Computed values

formula & symmetry & expt. & functional & formation energy per atom [eV atom⁻¹] \\
\hline
TlMo$_{3}$Se$_{3}$ & P6$_{3}$/m & - & PBEsol & -0.49 \\
CsScH2As2O8 & P21/c & - & r²SCAN+rVV10 & -1.96 \\
Mn$_{2}$HfMoO$_{6}$ & R3 & - & r²SCAN+U & -2.53 \\
CsRb3Se2 & P-4m2 & - & r2SCAN & -1.26 \\
mercury(II) bromide (HgBr$_{2}$) & Cmc2$_{1}$ & formation enthalpy = -169 kJ/mol (at 298 K) & r²SCAN+rVV10 & -0.54 \\
BaNiP2 & Pmma & - & r2SCAN & -0.87 \\
K$_{2}$CuScF$_{6}$ & Fm-3m & - & r2SCAN & -3.14 \\
AgBI$_{4}$ & Cc & - & r2SCAN & -0.14 \\
HfTaCN & P4/mmm & - & r2SCAN & -1.24 \\
RbLiSe & P4/nmm & - & PBE & -1.19 \\
Hf$_{2}$Ni$_{3}$Be$_{14}$ & R3m & - & r2SCAN & -0.34 \\
Li$_{3}$MnFe$_{4}$O$_{8}$ & P-42m & - & r2SCAN & -1.82 \\
MgNi2Se4 & C2/m & - & r²SCAN+rVV10 & -0.55 \\
(C$_{3}$H$_{3}$N$_{3}$)$_{2}$(I$_{2}$) & P-1 & - & r2SCAN & 0.19 \\
AgTiO2F & Pnma & - & r2SCAN & -2.38 \\
CsKSi$_{2}$ & C2/c & - & r2SCAN & -0.14 \\
Sr2Co2GaC & Immm & - & r2SCAN & -0.13 \\
Ba$_{2}$AuTaO$_{6}$ & I4/mmm & - & r2SCAN & -2.47 \\
Cs$_{3}$NaTe & Pnma & - & PBE & -0.56 \\
PbF$_{3}$ & P4$_{2}$/mcm & - & r²SCAN+rVV10 & -2.33 \\
LiRuZn$_{2}$ & Fm-3m & - & r2SCAN & -0.11 \\
AcSiI & P-3m1 & - & optB86b-vdW & -1.08 \\
Ba6V2W2O17 & R-3m & - & r2SCAN & -3.03 \\
NiSbO$_{4}$ & Cmmm & - & r2SCAN & -1.28 \\